Simulation summary

| crystal | symmetry | functional | remark | incompressibility [GPa] | observed |
|---|---|---|---|---|---|
| Co2Ni6Pd3Pt | Pmm2 | MACE-MPA-0 (machine-learned potential) | - | 196 | - |
| L12 AuCu3 | Pm-3m | r²SCAN | - | 161 | bulk modulus 152 GPa |
| HgS6Se2Zn7 | Cm | SevenNet-l3i5+D3(BJ) (machine-learned potential) | - | 69 | - |
| rock-salt LiCl | Fm-3m | PBEsol | - | 35 | bulk modulus 29.7 GPa (NaCl structure, 298 K, adiabatic) |
| FeLa2O6Ti | Fm-3m | PET-OMat-S (machine-learned potential) | - | 151 | - |
| Sb2TeSe | R-3m | SevenNet-0 (machine-learned potential) | doubtful: it relaxed to a cell whose proportions differ from the given one's by over 8% | 50 | - |
| yttrium niobate | P2_1 | MACE-MPA-0 (machine-learned potential) | - | 129 | - |
| B4N3P | P-43m | r²SCAN | - | 291 | - |
| InGaSb2 | Cm | PET-OMAD-S (machine-learned potential) | - | 44 | - |
| AuBi2PdSn6 | C2 | MACE-MPA-0 (machine-learned potential) | - | 48 | - |
| cubic CaNbO3 | - | r²SCAN | - | 194 | - |
| CGeSn2 | Cm | SevenNet-l3i5 (machine-learned potential) | - | 71 | - |
| cobalt aluminide | P2_13 | PET-OMAD-S (machine-learned potential) | - | 173 | CoAl (CsCl type, Pm-3m): bulk modulus 162 GPa |
| niobium | Im-3m | CHGNet 0.3.0 (machine-learned potential) | - | 132 | bulk modulus 170.2 GPa (298 K, isothermal) |
| As2In6P3Sb | P-4m2 | PET-OMAD-S (machine-learned potential) | - | 55 | - |
| Al3Ni2Rh | P4/mmm | PET-OMat-S (machine-learned potential) | - | 168 | - |